DFT results

- LaNa₃O₁₂Os₂Si₂ [Pn3̄]: hybrid DFT (HSE06) largest atom-resolved magnetic moment 1.35 μ_B, magnetization 0.00 T, lowest energy among non-FM spin configurations, referenced to FM -64 meV per magnetic atom
- westerveldite (iron arsenide): DFT (r2SCAN) largest atom-resolved magnetic moment 2.02 μ_B, magnetization 0.00 T, absolute spin polarisation at the Fermi level 0.00 %, lowest energy among non-FM spin configurations, referenced to FM -148 meV per magnetic atom [lab value: ordered moment = 0.5 μB (MnP type, for Fe, double helix magnetic order)]
- CrGeTm [Pnma]: DFT (r2SCAN) (remark: 4f moments left out) largest atom-resolved magnetic moment 3.49 μ_B, magnetization 0.00 T, absolute spin polarisation at the Fermi level 0.00 %, lowest energy among non-FM spin configurations, referenced to FM -255 meV per magnetic atom
- Al₂N₄NiZr [R3m]: DFT (r2SCAN) (remark: the magnetic order is undecided) largest atom-resolved magnetic moment 1.49 μ_B, magnetization 0.27 T, lowest energy among non-FM spin configurations, referenced to FM 0.0 meV per magnetic atom
- AuLaO₄Ru [Pmc2₁]: DFT (r2SCAN) largest atom-resolved magnetic moment 1.39 μ_B, magnetization 0.00 T, absolute spin polarisation at the Fermi level 0.00 %, lowest energy among non-FM spin configurations, referenced to FM -98 meV per magnetic atom
- Cs₃N₂Pr [P4̄2₁m]: DFT (r2SCAN) (remark: 4f moments left out; the magnetic order is undecided) largest atom-resolved magnetic moment 0.22 μ_B, magnetization 0.02 T, absolute spin polarisation at the Fermi level 7 %
- Li₂₁Mg₆Mn₅N₂₀ [P1]: r²SCANh (remark: the magnetic order is undecided) largest atom-resolved magnetic moment 1.62 μ_B, magnetization 0.18 T, lowest energy among non-FM spin configurations, referenced to FM 2 meV per magnetic atom
- Cu₂FeMg [I4̄m2]: DFT (r2SCAN) largest atom-resolved magnetic moment 2.90 μ_B, magnetization 0.00 T, absolute spin polarisation at the Fermi level 0.00 %, lowest energy among non-FM spin configurations, referenced to FM -11 meV per magnetic atom
- Fe₃GaO₈V [Cm]: r²SCAN+U largest atom-resolved magnetic moment 3.97 μ_B, magnetization 0.47 T, lowest energy among non-FM spin configurations, referenced to FM -105 meV per magnetic atom
- Cu₈Fe₂O₇ [C2]: r²SCAN+U largest atom-resolved magnetic moment 3.64 μ_B, magnetization 0.00 T, lowest energy among non-FM spin configurations, referenced to FM -230 meV per magnetic atom
- AlBiNi₂O₆ [R3]: r²SCAN+U+rVV10 largest atom-resolved magnetic moment 1.68 μ_B, lowest energy among non-FM spin configurations, referenced to FM -2 meV per magnetic atom
- As₂Rh₅ [Cmcm]: r²SCAN+rVV10 (remark: the magnetic order is undecided) largest atom-resolved magnetic moment 0.20 μ_B, magnetization 0.01 T, absolute spin polarisation at the Fermi level 2 %, lowest energy among non-FM spin configurations, referenced to FM 0.0 meV per magnetic atom
- Y2TiO7 [C2/m]: r²SCAN+rVV10 largest atom-resolved magnetic moment 0.56 μ_B, magnetization 0.00 T, lowest energy among non-FM spin configurations, referenced to FM -1 meV per magnetic atom
- lithium manganese(III) oxide (LiMnO₂) [P2₁/c]: r²SCAN+U largest atom-resolved magnetic moment 3.31 μ_B, magnetization 0.00 T, lowest energy among non-FM spin configurations, referenced to FM -22.3 meV per magnetic atom [lab value: LiMnO2 (Pmmn): ordered moment = 3.69 μB (for Mn, 11 K, neutron powder diffraction)]
- Co₆Ge₂Mn₃P [Immm]: DFT (r2SCAN) largest atom-resolved magnetic moment 3.25 μ_B, magnetization 1.38 T, absolute spin polarisation at the Fermi level 100 %, lowest energy among non-FM spin configurations, referenced to FM 131 meV per magnetic atom
- Cu₅Fe₃ [I4/mmm]: DFT (r2SCAN) largest atom-resolved magnetic moment 3.02 μ_B, magnetization 0.00 T, absolute spin polarisation at the Fermi level 0.00 %, lowest energy among non-FM spin configurations, referenced to FM -17 meV per magnetic atom
- Te₅VY₂ [Cmcm]: r²SCAN+rVV10 (remark: the magnetic order is undecided) largest atom-resolved magnetic moment 2.22 μ_B, magnetization 0.12 T, absolute spin polarisation at the Fermi level 62 %, lowest energy among non-FM spin configurations, referenced to FM 0.0 meV per magnetic atom
- IrO₃V [R3c]: r²SCAN+U largest atom-resolved magnetic moment 1.57 μ_B, magnetization 0.44 T, lowest energy among non-FM spin configurations, referenced to FM 2 meV per magnetic atom
- SrLaFe3O7 [P21]: r²SCAN+U largest atom-resolved magnetic moment 3.71 μ_B, magnetization 0.00 T, lowest energy among non-FM spin configurations, referenced to FM -165 meV per magnetic atom
- C₅Co₂Ti₅Zn [P4/mmm]: DFT (r2SCAN) largest atom-resolved magnetic moment 1.55 μ_B, magnetization 0.00 T, absolute spin polarisation at the Fermi level 0.00 %, lowest energy among non-FM spin configurations, referenced to FM -6.8 meV per magnetic atom
- B₄Ir₉Mn₃ [P6̄m2]: DFT (r2SCAN) largest atom-resolved magnetic moment 3.98 μ_B, magnetization 0.00 T, absolute spin polarisation at the Fermi level 0.00 %, lowest energy among non-FM spin configurations, referenced to FM -128.2 meV per magnetic atom
- Ba₃Cu₂Ga [P6₃/mmc]: DFT (r2SCAN) (remark: the magnetic order is undecided) largest atom-resolved magnetic moment 0.22 μ_B, magnetization 0.00 T, absolute spin polarisation at the Fermi level 0.00 %, lowest energy among non-FM spin configurations, referenced to FM -2 meV per magnetic atom
- Al₂NbO₅ [P6₃/mmc]: DFT (r2SCAN) largest atom-resolved magnetic moment 0.28 μ_B, magnetization 0.01 T, absolute spin polarisation at the Fermi level 41 %, lowest energy among non-FM spin configurations, referenced to FM -20 meV per magnetic atom
- Cu2PtRuO5 [P2/m]: DFT (r2SCAN) largest atom-resolved magnetic moment 0.39 μ_B, magnetization 0.00 T, absolute spin polarisation at the Fermi level 0.00 %, lowest energy among non-FM spin configurations, referenced to FM -8 meV per magnetic atom